Hf$_{4}$Bi$_{3}$Sb$_{5}$ (space group Fmm2, no. 42) / GGA-PBEsol / energy of mixing from HfSb2 and HfBi2 in the P4/nmm structure: 3.405 meV/atom
LaAg2Sn2 (space group I4/mmm), (100) surface, 4.5 Å film / r2SCAN meta-GGA (remark: doubtful) / density of states within about 0.2 eV of the Fermi level: 0.334 states/eV per atom
LaMn$_{4}$Al$_{8}$ (space group C2/m, no. 12), substitutional zinc impurity at the aluminum site (ZnAl) (10-fold site), 1/16 substitution / HSE06 hybrid DFT (remark: not the ground state) / substitution energy: 0.19 eV
RbH$_{4}$VO$_{2}$F$_{4}$ (space group C2/c, no. 15), neutral oxygen vacancy (Vac$_{\mathrm{O}}$), calculated in a cell of 24 atoms / r2SCAN+D3(BJ) / net spin moment of the cell: 4 μB / largest spin moment on one atom: 1.605 μB
melilite-type distrontium magnesium disilicate / r2SCAN meta-GGA / volume: 13.8 Å³/atom; vs experiment: volume = 13.81 Å³/atom (293 K, diffraction)
BaCuSb (space group P6$_{3}$/mmc, no. 194), (11$\bar{2}$0) surface plane, 9.1 Å thick / N12 / ionization energy: 2.97 eV
Hf3Ru2Ga (space group P4/mmm) / HISS / density of states within about 0.4 eV of the Fermi level: 0.449 states/eV per atom
CdAlAsSe (space group R3m, no. 160) / GGA-PBEsol / elastic constant C44: 22.62 GPa / Poisson's ratio (Hill average): 0.314 / longitudinal speed of sound in a polycrystal: 4.463 km/s / transverse speed of sound in a polycrystal: 2.323 km/s / elastic Debye temperature: 264.1 K
LaCo$_{2}$AsN (space group Cmcm, no. 63), (100) surface plane, 5.6 Å thick / WC (remark: doubtful: it includes the strain energy of another functional's geometry) / surface energy: 1.79 J/m2
KNa$_{2}$CrO$_{4}$ (space group I$\bar{4}$2m, no. 121) / r2SCAN meta-GGA / lattice constant a: 5.737 Å / lattice constant c: 7.154 Å / density: 2.836 g/cm³ / mean distance to the nearest neighbour: 1.984 Å / shortest distance between two atoms: 1.704 Å
LaZn$_{2}$GaGe (space group Imm2, no. 44) / PET-MAD-S 1.6 (machine-learned potential) / bulk modulus: 72 GPa
Ag2Nb2Se5S (space group Amm2) / HSE06 hybrid DFT (remark: doubtful: it includes the strain energy of another functional's geometry) / energy of mixing from AgNbSe3 and AgNbS3 in the Cmcm structure: 1.818 meV/atom
FeCu$_{2}$Al$_{4}$ (space group R$\bar{3}$m, no. 166), (0001) surface plane, 13.2 Å thick / r2SCAN meta-GGA / net moment: 0.14 μB/atom
Mg2Y3In (space group P-3m1) / GGA-PBEsol / volume: 26.0 Å³/atom
InTeS (space group Cmcm, no. 63), (100) surface plane, 7.8 Å thick / r2SCAN meta-GGA / work function: 5.22 eV
ThPtIn (space group P$\bar{6}$2m, no. 189), (10$\bar{1}$0) surface plane, 13.0 Å thick / HSE06 hybrid DFT (remark: doubtful: it includes the strain energy of another functional's geometry) / surface energy: 1.53 J/m2
CsKTe$_{3}$ (space group Cmc2$_{1}$, no. 36) / PET-OMAD-S (machine-learned potential) / volume: 39.7 Å³/atom
SrCaZn$_{2}$Si$_{2}$ (space group P$\bar{3}$m1, no. 164), (11$\bar{2}$0) surface plane, 8.4 Å thick / HISS / ionization energy: 3.83 eV
La$_{2}$CrAl$_{3}$ (space group P6$_{3}$/mmc, no. 194), (10$\bar{1}$0) surface plane, 14.8 Å thick / r2SCAN+rVV10 (remark: doubtful: it includes the strain energy of another functional's geometry) / surface energy: 1.19 J/m2
Ta5Mo4Fe (space group P4/mmm), neutral Ta-on-Fe antisite, 40-atom cell / SOGGA11 / density of states within about 0.4 eV of the Fermi level: 0.707 states/eV per atom / spin polarisation near the Fermi level: 1.96 % / largest spin moment on one atom: 0.461 μB
MoCoNi$_{2}$ (space group Cmcm, no. 63) / HSE06 hybrid DFT / calculated band gap: 0.00 eV
α-Ta2C (space group P-3m1), In substituting for Ta, 1 in 18 / GGA-PBEsol / density of states within about 0.4 eV of the Fermi level: 0.319 states/eV per atom
Sc$_{4}$ZrCu (space group P4/mmm, no. 123), neutral scandium-on-copper antisite (ScCu), 24-atom supercell, elemental reference states / r2SCAN meta-GGA / defect formation energy: 1.79 eV
HfV$_{8}$W$_{3}$ (space group P3m1, no. 156) / r2SCAN meta-GGA / volume: 14.6 Å³/atom
RuCoGaGe (space group F$\bar{4}$3m, no. 216) / AM05 (remark: doubtful: it includes the strain energy of another functional's geometry) / energy of formation: -0.24 eV/atom
ordered MoS0.5Se0.5Te (space group C2/m) / mBEEF (remark: doubtful: it includes the strain energy of another functional's geometry) / energy of formation: -0.46 eV/atom
MgSc$_{2}$In (space group Pmmm, no. 47), neutral indium vacancy (VIn), calculated in a cell of 32 atoms / HSE06 hybrid DFT / density of states within about 0.4 eV of the Fermi level: 0.669 states/eV per atom
Cd$_{2}$HgZnS$_{4}$ (space group P$\bar{4}$m2, no. 115), substitutional phosphorus impurity at the sulfur site (PS) (next to 2 Cd and 2 Hg), 1/16 substitution / GGA-PBEsol (remark: doubtful) / net spin moment of the cell: 0.333 μB / largest spin moment on one atom: 0.064 μB
Sr$_{4}$Mg$_{5}$La (space group P4/mmm, no. 123), (101) surface plane, 12.0 Å thick / WC (remark: doubtful: it includes the strain energy of another functional's geometry) / surface energy: 0.87 J/m2
Nb$_{2}$Cu, thin film exposing the (101) face, approximately 8 Å thick, with Ag on the outermost Cu sites / GGA-PBEsol / density of states within about 0.2 eV of the Fermi level: 1.182 states/eV per atom
CaTaNO2 (space group I4/mcm) / r2SCAN meta-GGA / lattice constant a: 5.457 Å / lattice constant c: 8.154 Å
L12 NbRu$_{3}$ / M11-L / density of states within about 0.4 eV of the Fermi level: 1.138 states/eV per atom